Relaxed structures from a DFT study of interstitial Ru in SnO (P4/nmm)

They can include metastable forms and reference structures, such as a clean host or a free molecule. Learned potentials proposed many of the starting structures, and made any amorphous part.

A periodic cell (O24RuSn24, charge +2), relaxed in r2SCAN+rVV10 with forces of up to 0.21 eV/Å left:
49
Lattice="7.5891 -3.7946 4.7668 3.7946 7.5891 -4.7668 -3.7946 7.5891 4.7668" pbc="T T T"
Sn 2.868 2.785 -1.244
Sn 2.839 6.652 -1.137
Sn 2.819 10.453 -1.1
Sn 6.581 6.948 -0.851
O 0.905 2.748 -0.155
O 4.934 2.832 -0.114
O 2.899 4.629 -0.086
O 10.239 4.819 -0.077
O 6.628 4.956 -0.117
O 8.448 2.902 0.024
O 1.016 6.553 0.048
O 2.779 8.552 -0.025
O 4.659 6.684 0.101
O 4.651 10.441 0.129
O 0.942 10.493 0.062
O 6.577 8.57 0.644
Sn 5.118 0.909 0.895
Sn 0.543 0.976 1.065
Sn 1.045 4.615 1.118
Sn 4.741 4.669 1.097
Sn 0.932 12.427 1.129
Sn 8.408 4.799 1.154
Sn 0.961 8.51 1.181
Sn 4.531 8.546 1.362
Ru 2.863 1.02 1.993
Sn 2.949 6.455 3.473
Sn 2.922 10.564 3.465
Sn 6.541 -0.851 3.556
Sn 6.667 6.589 3.638
Sn -0.948 6.662 3.57
Sn 6.529 10.424 3.552
Sn 6.679 2.78 3.668
Sn 2.808 2.612 3.962
O 3 8.48 4.507
O 1.111 6.598 4.636
O -0.758 8.524 4.642
O 2.87 4.556 4.732
O -2.966 6.758 4.683
O 6.595 8.556 4.723
O 4.705 -0.785 4.849
O 6.724 0.904 4.832
O 6.699 4.679 4.792
O -0.968 4.846 4.765
O 4.748 6.525 4.752
O 4.792 2.751 4.86
Sn 4.757 8.513 5.847
Sn 4.77 4.701 5.931
Sn 0.931 4.819 5.906
Sn 4.893 0.958 6.139

A periodic cell (O24RuSn24, charge +2), relaxed in HSE06:
49
Lattice="7.5891 -3.7946 4.7668 3.7946 7.5891 -4.7668 -3.7946 7.5891 4.7668" pbc="T T T"
Sn 6.615 6.38 -1.133
Sn 2.89 6.578 -1.139
Sn 2.856 10.486 -1.132
Sn 2.841 2.777 -1.05
O 2.943 8.513 -0.056
O 4.841 2.739 -0.013
O 0.834 2.851 -0.015
O 2.88 4.648 0.037
O 6.678 4.627 -0.043
O 10.334 4.803 -0.039
O 4.821 6.519 0.021
O 0.991 6.58 -0.047
O 8.416 6.624 0.005
O 1.02 10.422 0.043
O 0.843 14.322 0.04
O 2.794 0.99 0.211
Sn 4.796 8.54 1.043
Sn 0.663 0.997 1.106
Sn 5.004 0.954 1.138
Sn 0.914 4.745 1.133
Sn 1.028 8.501 1.132
Sn 0.951 12.351 1.142
Sn 4.748 4.648 1.156
Sn 8.514 4.699 1.162
Ru 2.825 0.975 2.395
Sn 6.547 -0.887 3.603
Sn 6.634 2.854 3.628
Sn 6.724 6.594 3.608
Sn 2.918 6.676 3.597
Sn 2.931 10.347 3.583
Sn 6.634 10.408 3.576
Sn 2.817 3.136 3.68
Sn -0.983 6.76 3.722
O 2.787 1.018 4.56
O 4.678 2.954 4.743
O 4.84 6.621 4.738
O 6.729 8.51 4.706
O 6.557 0.98 4.779
O 0.95 2.994 4.782
O 6.711 4.698 4.792
O -0.981 4.859 4.774
O 2.839 4.86 4.799
O 0.984 6.755 4.752
O 2.967 8.501 4.803
O 4.805 10.38 4.779
Sn 4.633 0.983 5.82
Sn 4.823 4.791 5.94
Sn 0.909 4.855 5.922
Sn 4.897 8.5 5.913
